When LaRu₂Si₂ (#139) is calculated with GGA-PBEsol, the DOS within ~0.2 eV of EF is 0.436 states/eV per atom, the polarization-averaged intraband plasma energy is 4.310 eV, the in-plane Drude plasma frequency is 3.429 eV, the c-axis unscreened plasma energy is 5.676 eV, the (ρλ)_avg over directions is 15.37 10⁻¹⁶ Ω m² and the product of resistivity and electron mean free path in the ab plane is 23.52 10⁻¹⁶ Ω m².
We ran r2SCAN meta-GGA on PtAlCu₂ (#119) (remark: without LO-TO splitting) and found that its highest-frequency Γ mode without LO–TO splitting is 287 cm-1.
As measured, Sn (I41/amd) has a volume of 27.05 Å³/atom (diffraction). When elemental tin (#225) is calculated with PET-MAD-S 1.6 (machine-learned potential), the volume is 27.2 A^3/atom.
When GaB₂N₂P (#119) is calculated with r²SCAN+rVV10, the calculated lowest direct bandgap is 1.160 eV.
We ran rev-vdW-DF2 on NbW2 (I4/mmm) and found that its calculated Eg is 0.00 eV.
When ZrWSi (#156) is calculated with GGA-PBEsol, the (ρλ)_avg over directions is 14.67 10⁻¹⁶ Ω m², the product of resistivity and electron mean free path in the ab plane is 12.04 10⁻¹⁶ Ω m², the ρ0λ along c is 26.10 10⁻¹⁶ Ω m², the Poisson's ratio (Voigt–Reuss–Hill average) is 0.393, the longitudinal acoustic velocity (polycrystalline average) is 4.658 km s⁻¹ and the transverse wave speed cT in a polycrystalline solid is 1.955 km s⁻¹.
When rock-salt SnAs (Fm-3m) is calculated with PET-OMAD-S (machine-learned potential), the volume is 23.3 A^3/atom.
We ran MACE-MPA-0 (machine-learned potential) on PtRhCu₆ (#187) and found that its E_form is -0.04 eV per atom.
When ordered AlP₀.₅As₀.₅ (#156) ((112̄0) plane strained biaxially by +2.4%) is calculated with GGA-PBEsol, the volume is 22.4 A^3/atom.
We ran PET-OMat-S (machine-learned potential) on hcp yttrium (#194) (+1.5% biaxial (0001) strain at constant perpendicular cell length) (remark: without LO-TO splitting) and found that its highest-frequency Γ mode without LO–TO splitting is 143 cm-1.
We ran GW (G0W0@PBEsol) on B₂PSb (#115) (under 4 GPa) and found that its calculated lowest direct bandgap is 1.149 eV.
Experiment gives Rb (Im-3m) a volume of 88.56 Å³/atom (90 K, diffraction). We ran GGA-PBEsol on elemental rubidium (#139) and found that its volume is 86.2 A^3/atom.
We ran r2SCAN meta-GGA on Ti₂NbCN₂ (#139) and found that its E_form is -1.48 eV per atom.
We ran GGA-PBE on NbSiC2 (P-4m2) and found that its E_form is 0.22 eV per atom.
We ran PBE+D3(BJ) on ordered HgTe₀.₂₅Se₀.₇₅ (#215) and found that its volume is 31.0 A^3/atom.
When cadmium germanium nitride (#166) (with the lattice vectors of ZnGeN₂) is calculated with GGA-PBEsol, the reciprocal of the direction-averaged inverse hole effective mass is 0.541 mₑ.